Simulation summary

| compound | space group | case | functional | remark | result | observed |
|---|---|---|---|---|---|---|
| Mo5As4 | I4/m | - | DFT (PBE) | - | formation energy -0.28 eV/atom | - |
| tetragonal HfZr2VN4 | P4mm, no. 99 | - | DFT (PBEsol) | doubtful: it includes the strain energy of another functional's geometry | formation energy -1.70 eV/atom | - |
| cubic Sb2Hf2O7 | Fd-3m, no. 227 | - | RPBE | - | hole mass (harmonic mean over directions) 1.832 m_e | - |
| hexagonal GaSe | P63/mmc, no. 194 | - | PET-OMAD-S (machine-learned potential) | doubtful: it includes the strain energy of another functional's geometry | formation energy -0.29 eV/atom | GaSe (P-6m2): formation enthalpy = -0.824 eV/atom (298 K) |
| orthorhombic WMo3S8 | Pmm2, no. 25 | - | GW (G₀W₀@PBEsol) | - | calculated band gap 1.33 eV | - |
| ScGaAl2O6 | R3 | - | DFT-LDA | - | calculated smallest direct gap 4.696 eV | - |
| rhombohedral Zr2CN | R-3m, no. 166 | -1% equibiaxial strain in (0001) | RPBE | - | volume 12.7 Å³/atom | - |
| rock-salt ScN | Fm-3m, no. 225 | - | DFT (PBE) | - | volume 11.5 Å³/atom | volume = 10.94 Å³/atom (diffraction) |
| rhombohedral YLuSe2F2 | R-3m, no. 166 | -0.8% equibiaxial strain in (0001) | DFT (PBE) | - | lowest optical phonon at the zone centre (negative if imaginary) 42.99 cm⁻¹; mean electronic relative permittivity 5.663 | - |
| NaLiNb2O6 | R3 | -2.4% uniaxial strain along [0001] | MACE-MPA-0 (machine-learned potential) | - | volume 11.8 Å³/atom | - |
| monoclinic Hf2WMoN4 | C2/m, no. 12 | under 1.5 GPa pressure | AM05 | - | density of states within about 0.2 eV of the Fermi level 0.247 states/eV per atom | - |
| orthorhombic Cd4HgTe5 | Imm2, no. 44 | uniaxial strain ε = +0.5% along [100] | DFT (PBEsol) | - | electron effective mass 0.03 m_e | - |